We ran r²SCAN on Be2B2O5 (C2) and found that its average volume per atom is 6.9 Å3/atom. We ran r²SCAN+rVV10 on rhombohedral copper diselenide (R-3m, #166) (NSP calculation) and found that its average volume per atom is 20.4 Å3/atom. Experimentally, CuSe2 (Pnnm) has a volume of 19.43 Å³/atom (diffraction). When monoclinic CoGa2O5 (C2/m, #12) is calculated with r²SCAN+U, the average volume per atom is 10.7 Å3/atom. We ran r²SCAN on hexagonal Ce2Ir3Re (P63/mmc, #194) (NSP calculation) and found that its average volume per atom is 18.3 Å3/atom. We ran r²SCAN+rVV10 on BiP2O6F (P21/c) and found that its average volume per atom is 13.6 Å3/atom. When orthorhombic Ir2O7Ru (Immm, #71) is calculated with r²SCAN+rVV10, the average volume per atom is 11.4 Å3/atom. We ran LDA on Ba12Lu5Bi9O42 (C2/m) and found that its average volume per atom is 15.1 Å3/atom. We ran r²SCAN+rVV10 on triclinic GeMn2Se6Ta (P-1, #2) and found that its average volume per atom is 22.7 Å3/atom.